First-principles data

- NaCl-type cerium(III) nitride: r2SCAN log moment slope with log volume 2.62, hydrostatic bulk modulus 123 GPa; vs expt.: bulk modulus 153 GPa (X-ray diffraction under pressure)
- Sc3 Zn1 Zr2 [No. 123]: r2SCAN log moment slope with log volume 7.45, hydrostatic bulk modulus 71.4 GPa
- HfNi15Al4 [P4/mmm]: r2SCAN log moment slope with log volume 1.20, hydrostatic bulk modulus 201 GPa
- Fe1 P1 Pd5 [No. 123]: r2SCAN log moment slope with log volume 0.08, hydrostatic bulk modulus 183 GPa
- MnRh2Ir5 [I4/mmm]: r2SCAN log moment slope with log volume 1.77, hydrostatic bulk modulus 304 GPa
- Ca3InO [P63/mmc]: r2SCAN log moment slope with log volume 0.38, hydrostatic bulk modulus 43.5 GPa
- Co1 Pd2 [No. 139]: r2SCAN log moment slope with log volume -0.01, hydrostatic bulk modulus 174 GPa
- Mn3NiPt4 [Cmmm]: r2SCAN log moment slope with log volume 0.53, hydrostatic bulk modulus 189 GPa
- Cr1 Ti1 V1 W1 [No. 216]: r2SCAN log moment slope with log volume 5.02, hydrostatic bulk modulus 182 GPa
- La1 Si2 Sr1 [No. 38]: r2SCAN log moment slope with log volume 2.94, hydrostatic bulk modulus 55.9 GPa
- Al1 Ba2 Pd1 [No. 160]: r²SCAN+rVV10 log moment slope with log volume -1.57, hydrostatic bulk modulus 15.1 GPa
- CaY8 [I4/mmm]: r2SCAN log moment slope with log volume 1.04, hydrostatic bulk modulus 35.4 GPa